Sn7Si (P3m1), (10-10) plane strained biaxially by +0.75% / DFT-PBEsol / average volume per atom: 33.3 Å3/atom
BaPbHf2O6 (P4/mmm), pressure: 5 GPa / DFT-PBE / calculated direct gap E_g,dir: 3.702 eV
Al3P2Sb (P3m1), with the lattice vectors of Ga3P2Sb / DFT-PBE / average nearest-neighbor distance: 2.430 Å / ⟨d⟩ from the Al site to its 4 NNs: 2.493 Å
InGaAs2 (P3m1) / hybrid DFT (HSE06) / calculated direct gap E_g,dir: 0.469 eV; vs experimental value: Ga0.5In0.5As (alloy, F-43m): band gap = 0.75 eV
GaBS2 (P-6m2), (0001) plane strained biaxially by -1.2% / rev-vdW-DF2 / perpendicular strain ε_⊥ along the (0001) normal: 0.403 %
ZrSnSSe3 (P3m1), +1.2% biaxial strain in the (0001) plane / HSE06@PBE / calculated E_g: 1.34 eV
W3Mo2N5 (Cm), (100) plane strained biaxially by -0.5% / DFT-PBEsol / average volume per atom: 10.0 Å3/atom
InTe (P63/mmc) / PBE+D3(BJ) / Voigt–Reuss–Hill shear modulus: 12.79 GPa / Young's modulus (Voigt–Reuss–Hill average): 32.35 GPa / elastic constant C11: 50.01 GPa / elastic constant C12: 16.33 GPa / elastic constant C13: 10.68 GPa
Cd3HgSe3Te (P3m1) / PET-OMAD-S (machine-learned potential) / average volume per atom: 29.7 Å3/atom
Na5LiS6 (Amm2), (010) plane strained biaxially by +2.4% / WC / average volume per atom: 22.2 Å3/atom
InGaAl4N6 (Cm), -0.75% strain applied along the [010] axis / SevenNet-l3i5 (machine-learned potential) / total energy per atom referenced to zero strain: 0.528 meV atom⁻¹ / uniaxial stress (tension positive): -1.946 GPa
In3GaSe4 (Cmmm), +3% strain applied along the [001] axis / DFT-PBEsol / mean density of states in a window of roughly ±0.2 eV centred on E_F: 0.404 states/eV per atom / uniaxial stress (tension positive): 1.345 GPa
CSi5 (P3m1) / PET-OMat-S (machine-learned potential) / bulk modulus K: 99 GPa
CdSn4S5 (I4/mmm), (001) plane strained biaxially by +0.75% / DFT-PBEsol / average volume per atom: 23.4 Å3/atom
Cu2NiO3 (P42/mmc), +1.2% strain applied along the [110] axis / MS2 / mean density of states in a window of roughly ±0.4 eV centred on E_F: 0.618 states/eV per atom
alpha-Co (P63/mmc) / MACE-MPA-0 (machine-learned potential) / average volume per atom: 10.9 Å3/atom; vs experimental value: volume = 11.08 Å³/atom (diffraction)
La2FeAlO6 (P4/mmm) / SevenNet-0 (machine-learned potential) / bulk modulus K: 177 GPa
MgCd4O5 (Cm), pressure: 2.5 GPa / AM05 / average volume per atom: 15.2 Å3/atom
Sn2PtS5Se (P3m1) / hybrid DFT (HSE06) / calculated direct gap E_g,dir: 2.014 eV
La2MnGa10 (I4/mmm) / DFT-PBE / magnetization M: 0.00 μ_B/atom
Li4In2SbAs (P4/mmm) / DFT-PBE (remark: doubtful: it includes the strain energy of another functional's geometry) / formation energy per atom: -0.34 eV per atom
Fe4Co3Pt (Cmmm) / DFT-PBEsol / mean density of states in a window of roughly ±0.2 eV centred on E_F: 1.022 states/eV per atom / spin polarisation near the Fermi level: -70.14 % / maximum local spin moment: 2.816 Bohr magnetons
Pt7Si4 (Imm2) / MACE-MPA-0 (machine-learned potential) / average volume per atom: 15.0 Å3/atom
A15 Nb3Sn / DFT-PBE (remark: doubtful: the average over energy may be far from the value at the Fermi level itself, and can even change the other way) / mean density of states in a window of roughly ±0.2 eV centred on E_F: 1.472 states/eV per atom